PdTe2 in P-3m1, trigonal by revPBE -> atomic volume 26 Å³ per atom; vs lab value: volume 23.90 Å³/atom (113 K, diffraction)
NbMo2B6 in R-3m, rhombohedral by PBE -> K_0 292 GPa
TiMoN2 in P-6m2, hexagonal by r²SCAN -> basal-plane ρλ 24.70 10⁻¹⁶ Ω m², ρ_0 × λ (∥ c) 63.45 10⁻¹⁶ Ω m², Poisson's ratio (Hill) 0.217, aggregate compressional wave velocity V_P 9.288 km s⁻¹, speed of sound (shear waves, polycrystal) 5.582 km s⁻¹, elastic Debye temperature θ_D 858.2 K
WMoGe in R3m, rhombohedral by PBEsol -> orientationally averaged ρλ figure of merit 14.40 10⁻¹⁶ Ω m², basal-plane ρλ 13.28 10⁻¹⁶ Ω m², ρ_0 × λ (∥ c) 17.31 10⁻¹⁶ Ω m², Poisson's ratio (Hill) 0.392, aggregate compressional wave velocity V_P 4.623 km s⁻¹, speed of sound (shear waves, polycrystal) 1.952 km s⁻¹